DFT results

DFT (r2SCAN) predicts that LaPdIn2 [Cmcm] has a crystallographic density Dx of 8.26 g/cm³, a decomposition energy ΔEd (compound minus competing phases) of 4 meV/atom, an atomisation energy per atom of 3.98 eV/atom and a total density of states (TDOS) at EF of 0.79 per eV per atom.
r2SCAN+U predicts that α-Cu3V2O8 [P-1] has a crystallographic density Dx of 4.49 g/cm³ and a decomposition energy ΔEd (compound minus competing phases) of 7 meV/atom. Experimentally, it has a density of 4.5 g/cm³ (mcbirneyite, calculated from X-ray cell).
rev-vdW-DF2 gives KCuSe2 [Pnma, orthorhombic] a crystallographic density Dx of 4.56 g/cm³, a decomposition energy ΔEd (compound minus competing phases) of 63 meV/atom and a total density of states (TDOS) at EF of 0.25 per eV per atom.
r2SCAN+rVV10 predicts that Na2Sr6Ir [Fm-3m] has a crystallographic density Dx of 3.03 g/cm³, a decomposition energy ΔEd (compound minus competing phases) of 10 meV/atom, an atomisation energy per atom of 2.48 eV/atom and a total density of states (TDOS) at EF of 0.54 per eV per atom.
DFT (r2SCAN) gives B20 osmium monosilicide a crystallographic density Dx of 13.46 g/cm³ and an atomisation energy per atom of 6.77 eV/atom. In experiments on OsSi (P213), the density is 13.71 g/cm³ (FeSi type).
DFT (r2SCAN) predicts that LiH (lithium hydride) [Fm-3m, cubic] has a crystallographic density Dx of 0.82 g/cm³, a decomposition energy ΔEd (compound minus competing phases) of -126 meV/atom and an atomisation energy per atom of 2.42 eV/atom. When it is measured, the density is 0.776 g/cm³ (single crystal, 293 K, natural Li, flotation) and the cohesive energy is 2.49 eV per atom (with the zero-point energy taken out).
r2SCAN+rVV10 predicts that Ta2Ge [Pnma] has a crystallographic density Dx of 14.38 g/cm³, a decomposition energy ΔEd (compound minus competing phases) of 8 meV/atom, an atomisation energy per atom of 7.32 eV/atom and a total density of states (TDOS) at EF of 0.33 per eV per atom.
r2SCAN+rVV10 gives TlIn5Se7 [P21/m] a crystallographic density Dx of 6.52 g/cm³, a decomposition energy ΔEd (compound minus competing phases) of -10 meV/atom and an atomisation energy per atom of 3.31 eV/atom.